Calculated properties

## wurtzite InAs (P63mc)
PBE results
atomic volume: 29.5 Å^3/atom
experiment: InAs (F-43m): volume 27.79 Å³/atom (diffraction)

## Mo₆NiS₈ (molybdenum nickel sulfide) (#148)
SevenNet-l3i5 (machine-learned potential) results
formation enthalpy: -0.61 eV atom⁻¹

## K4MnPtF12 (R-3m)
PBE results
highest spin magnetic moment among all atomic sites: 2.412 μ_B

## MnCsP₃O₉ (#188)
r2SCAN results
magnetic moment: 0.00 μB/atom

## 1T-FeCl₂ (#164), started as C2/m
r2SCAN+rVV10 results
remark: doubtful: it includes the strain energy of another functional's geometry
E − E(R3̄m): 0.29 meV atom⁻¹

## wurtzite GaAs (#186), +1% biaxial strain in the (10-10) plane
PBEsol results
length of lattice vector c: 6.640 Å
density ρ: 5.229 g/cm^3
avg. NN distance rNN: 2.451 Å
min. Ga–1NN distance: 2.451 Å
longest Ga bond length in the first coordination shell: 2.477 Å
relative change in the (101̄0) interplanar spacing: -0.544 %
experiment: unstrained GaAs (P63mc): a = 3.989, c = 6.564 Å (powder); unstrained GaAs (zincblende, F-43m): density 5.31 g/cm³ (300 K)

## LaScO3 (P3m1)
LDA results
remark: doubtful: it includes the strain energy of another functional's geometry
formation enthalpy: -3.69 eV atom⁻¹

## SrPbTi₂O₆ (strontium lead titanium oxide) (#38), -3% biaxial strain in the (001) plane, other dimensions held
PBEsol results
remark: doubtful
CBM effective mass: 0.66 m₀